formula & symmetry & case & functional & mean atomic volume [A^3/atom] & observed \\
\hline
Hf2Zr2S3Se5 & P3m1 & +3% biaxial strain in the (0001) plane & MACE-MPA-0+D3(BJ) (machine-learned potential) & 24 & - \\
purple plague (Al$_{2}$Au) & - & - & PET-OMat-S (machine-learned potential) & 18 & volume = 18.00 Å³/atom (diffraction) \\
In & R-3m & - & revPBE & 29 & In (I4/mmm): volume = 26.02 Å³/atom (diffraction) \\
Ti$_{2}$Ru$_{4}$RhAl$_{3}$ & #99 & - & PBEsol & 14 & - \\
Pb2HfZrO6 & R3m & -0.5% uniaxial strain along [11-20] & PBEsol & 14 & - \\
Sn$_{3}$HfF$_{10}$ & #47 & at 9 gigapascals & PET-OMAD-S (machine-learned potential) & 12 & - \\
Au$_{2}$CuSn$_{3}$ & #12 & - & BLYP & 25 & - \\
MoGeO$_{4}$ & #119 & at 6 gigapascals & AM05 & 12 & - \\